HSE run on NaB₃O₅ (P2₁/c, monoclinic) finished: volume = 11 Å³ per atom [lab value: volume 11.12 Å³/atom (diffraction)]
r2SCAN with independent particles and HSE06's gap, where absorption reaches 1 per μm run on Zn₂CaP₂ (P3̄m1, trigonal), with r2SCAN cell and atomic positions (remark: by direct transitions alone, 1.10 eV above the indirect gap) finished: calculated optical gap = 2.62 eV
optB86b-vdW run on pyrite-type NiS2 (Pa-3) finished: elastic constant C33 = 158 GPa, elastic constant C44 = 56.7 GPa, elastic constant C66 = 56.7 GPa
optB86b-vdW run on Mn₂CaO₄ (Pbcm, orthorhombic) finished: calculated band gap = 1.4 eV